Q: What does GGA-PBEsol give for Hg4Mg8Te7SSe4 in P3m1?
A: The V/N is 30.6 Å^3/atom.

Q: What does SevenNet-l3i5 (machine-learned potential) give for CsKIn2F6 in R3?
A: The V/N is 20.7 Å^3/atom.

Q: What does r2SCAN+rVV10 give for Ni5O8 in C2/m (remark: not the ground state)?
A: The V/N is 9.2 Å^3/atom.

Q: What does SevenNet-0 (machine-learned potential) give for HfZrTiNi4P4 in Pm?
A: The V/N is 14.4 Å^3/atom.

Q: What does SevenNet-0 (machine-learned potential) give for CaMgSn2O6 in R3?
A: The V/N is 12.7 Å^3/atom.

Task: estimate the B3LYP+SOC result for CuInTeS in P1.
Answer: V/N 27.3 Å^3/atom

Q: What does GGA-PBEsol give for CsRbTe in P4/nmm?
A: The V/N is 53.1 Å^3/atom.

Task: estimate the GGA-PBEsol result for CdHgZn2Te2Se2 in Pm.
Answer: V/N 28.2 Å^3/atom

Q: What does HSE06 hybrid DFT give for Nb6TeSe in Pm-3?
A: The V/N is 17.3 Å^3/atom.

Q: What does r2SCAN meta-GGA give for MgNi4As2 in P4_2/mnm?
A: The V/N is 13.3 Å^3/atom.

Task: estimate the r2SCAN meta-GGA result for MgHg2Zn2Te5 in I-4m2.
Answer: V/N 32.3 Å^3/atom

Task: estimate the r2SCAN meta-GGA result for Li6NCl3 in P-3m1.
Answer: V/N 14.0 Å^3/atom

Q: What does GGA-PBEsol give for CaLa2Ni4Ga2 in C2/m?
A: The V/N is 18.7 Å^3/atom.

Task: estimate the GGA-PBEsol result for Nb2Mn2Ru2AlGa in P-4m2.
Answer: V/N 13.7 Å^3/atom

Task: estimate the r2SCAN meta-GGA result for Sc3Cu3Se4S2 in Cm.
Answer: V/N 19.9 Å^3/atom

Q: What does MACE-MPA-0 (machine-learned potential) give for Cs2LiAgCl4 in P4mm?
A: The V/N is 31.9 Å^3/atom.

Q: What does r2SCAN meta-GGA give for Cs2MgBr3Cl in Immm?
A: The V/N is 35.4 Å^3/atom.

Task: estimate the PET-OMat-S (machine-learned potential) result for Ti2FeIn in P-1.
Answer: V/N 16.8 Å^3/atom

Q: What does GGA-PBEsol give for Zn2Hg2SeTe3 in Cm?
A: The V/N is 29.7 Å^3/atom.

Task: estimate the r2SCAN meta-GGA result for La2Cr2CSi2 in I4/mmm.
Answer: V/N 18.9 Å^3/atom

Task: estimate the GGA-PBEsol result for anti-Ruddlesden-Popper Na4OI2.
Answer: V/N 24.3 Å^3/atom
When it is measured, the volume is 25.03 Å³/atom (diffraction).

Task: estimate the r2SCAN meta-GGA result for Cs2HfBr4ClI in I4mm.
Answer: V/N 37.9 Å^3/atom

Q: What does HSE06 hybrid DFT give for Fe6In2SnPb3 in Imm2 (remark: not the ground state)?
A: The V/N is 20.5 Å^3/atom.

Q: What does GGA-PBEsol give for CrTi2MoN4 in P3m1?
A: The V/N is 9.1 Å^3/atom.